r²SCAN predicts that Ba2YFe3O8 [P4/mmm, #123] (under biaxial strain of -2.25% in the (100) plane) has a unit-cell edge length c of 11.65 Å, a ρ_calc of 6.145 g/cm^3, a mean nearest-neighbour (NN) spacing of 2.075 Å, a minimum distance from O to its nearest neighbors of 1.835 Å, a distance from O to its farthest first-shell neighbor of 2.138 Å and a strain along the (100) plane normal of 2.201 %. Experiment gives unstrained Ba2YFe3O8 (P4/mmm) a = 3.917, c = 11.825 Å (295 K, neutron powder diffraction).

r²SCAN gives Sc4Pd2AgIn [R-3m, #166] (under biaxial strain of -1% in the (11-20) plane) a unit-cell edge length c of 23.33 Å, a ρ_calc of 6.603 g/cm^3, a mean nearest-neighbour (NN) spacing of 2.865 Å, a minimum distance from Sc to its nearest neighbors of 2.827 Å, a distance from Sc to its farthest first-shell neighbor of 3.380 Å and a strain along the (11-20) plane normal of 1.030 %.

HSE06 predicts that BaPbAl4S8 [P422, #89] (under biaxial strain of +1.5% in the (100) plane) has a unit-cell edge length c of 5.997 Å, a ρ_calc of 3.373 g/cm^3, a mean nearest-neighbour (NN) spacing of 2.394 Å, a minimum distance from Al to its nearest neighbors of 2.254 Å, a distance from Al to its farthest first-shell neighbor of 2.280 Å and a strain along the (100) plane normal of -0.997 %.

r²SCAN gives HgGaSe2 [I4/mcm, #140] (at 6 GPa) (remark: doubtful) a unit-cell edge length c of 6.166 Å and a minimum distance from Hg to its nearest neighbors of 3.083 Å.

r²SCAN gives GaB5P6 [P3m1, #156] (under biaxial strain of +3% in the (10-10) plane) a unit-cell edge length c of 17.07 Å, a ρ_calc of 3.167 g/cm^3, a mean nearest-neighbour (NN) spacing of 2.022 Å, a minimum distance from B to its nearest neighbors of 2.000 Å, a distance from B to its farthest first-shell neighbor of 2.042 Å and a strain along the (10-10) plane normal of -0.950 %.

r²SCAN predicts that σ-Ta2Al (+1% uniaxial strain parallel to [100]) has a unit-cell edge length c of 5.182 Å, a ρ_calc of 12.60 g/cm^3, a mean nearest-neighbour (NN) spacing of 2.658 Å, a minimum distance from Al to its nearest neighbors of 2.678 Å, a distance from Al to its farthest first-shell neighbor of 3.067 Å and a mean lateral strain ε_lat of -0.235 %. As measured, unstrained Ta2Al (Nb2Al type, P42/mnm) has a = 9.828, c = 5.232 Å. As measured, unstrained Ta2Al (P42/mnm) has a density of 12.774 g/cm³ (X-ray).

PBEsol predicts that Sr2Cr3As2O2 [I4/mmm, #139] (without spin polarization) (remark: doubtful) has a unit-cell edge length c of 19.48 Å. Experiment gives Sr2Cr3As2O2 (I4/mmm) a = 4.007, c = 18.831 Å (300 K, neutron powder diffraction).

r²SCAN gives Ga3AlPAs3 [P3m1, #156] (under biaxial strain of -1% in the (10-10) plane) a unit-cell edge length c of 12.92 Å, a ρ_calc of 4.680 g/cm^3, a mean nearest-neighbour (NN) spacing of 2.403 Å, a minimum distance from P to its nearest neighbors of 2.356 Å, a distance from P to its farthest first-shell neighbor of 2.405 Å and a strain along the (10-10) plane normal of 0.566 %.